{"compound": "α-CsCl", "system": "+1.5% (001) biaxial strain, out-of-plane dimension fixed", "measured": "unstrained CsCl (Pm-3m): electronic permittivity = 2.63 (290 K); unstrained CsCl (cubic, Pm-3m): refractive index = 1.6418 (at 589 nm, 298 K)", "method": "PBEsol", "mean clamped-ion dielectric constant": 2.916, "direction-averaged n(0)": 1.708, "optical birefringence (extraordinary minus ordinary)": -0.003}
{"compound": "rhombohedral Bi2Te3", "space_group": "R-3m", "system": "ε_biax = -0.75% in the (0001) plane", "measured": "unstrained Bi2Te3 (R-3m): volume = 33.95 Å³/atom (diffraction)", "method": "PBE+D3(BJ)", "volume per atom [A^3/atom]": 33.2}
{"compound": "hexagonal MnSe", "space_group": "P63/mmc", "system": "+1% strain along [0001], no Poisson relaxation", "method": "LDA", "net magnetic moment μ [μB/atom]": 0.00}
{"compound": "triclinic Hf3ZrO8", "space_group": "P1", "method": "PBE", "hole effective mass (harmonic mean over directions) [m_e]": 2.286}
{"compound": "Cu2WS2Se2", "system": "2D sheet, biaxial in-plane strain ε = -1.6%", "method": "LDA", "remark": "doubtful", "VBM depth below vacuum [eV]": 5.73}
{"compound": "WReO6", "system": "sheet", "method": "PBE", "remark": "doubtful", "work function φ [eV]": 6.88}
{"compound": "monoclinic Al3InN4", "space_group": "C2/m", "method": "PBE", "average nearest-neighbor distance at the 6-coordinate Al site [Å]": 2.096}
{"compound": "monoclinic Ge2SiN4", "space_group": "Cc", "method": "PBE", "heat of formation [eV atom⁻¹]": -0.30}
{"compound": "cubic Cs2RbBiF6", "space_group": "Fm-3m", "system": "ε_biax = +1.6% in the (001) plane", "measured": "unstrained Cs2RbBiF6 (Fm-3m): volume = 22.96 Å³/atom (diffraction)", "method": "PBE", "volume per atom [A^3/atom]": 25.5}
{"compound": "wurtzite AlAs", "space_group": "P63mc", "measured": "AlAs (zincblende, F-43m): smallest direct gap = 3.14 eV (300 K, transmission)", "method": "GW (G₀W₀@LDA)", "calculated direct gap Eg,dir [eV]": 2.235}
{"compound": "trigonal CdHgZnS3", "space_group": "P3m1", "method": "PBE", "mass density [g cm⁻³]": 5.398, "mean NN distance [Å]": 2.468, "a-axis length [Å]": 4.084, "unit-cell edge length c [Å]": 10.11, "average nearest-neighbor distance at the 4-coordinate S site [Å]": 2.513}
{"compound": "BaPbHf2O6", "space_group": "Pmm2", "system": "+2.4% uniaxial strain along [001], other dimensions held", "method": "PBEsol", "mean NN distance [Å]": 2.178, "minimum first-shell distance around Ba [Å]": 2.851, "longest Ba–neighbour distance in the first coordination sphere [Å]": 3.123}
{"compound": "tetragonal K3NbO8", "space_group": "I-42m", "method": "GLLB-SC", "remark": "doubtful", "hole effective mass (harmonic mean over directions) [m_e]": 5.753}
{"compound": "SnSSe", "system": "2D sheet", "method": "PBE0@PBE", "remark": "doubtful", "VBM depth below vacuum [eV]": 7.06}
{"compound": "tetragonal Zr2TiSiO8", "space_group": "I-4m2", "system": "ε_biax = +1% in the (001) plane", "method": "PBE", "ε⊥ (normal to the (001) plane) [%]": -0.645}
{"compound": "tetragonal Ru2CrAg2", "space_group": "I4/mmm", "system": "at p = 7.5 GPa", "method": "CHGNet 0.3.0 (machine-learned potential)", "volume per atom [A^3/atom]": 15.1}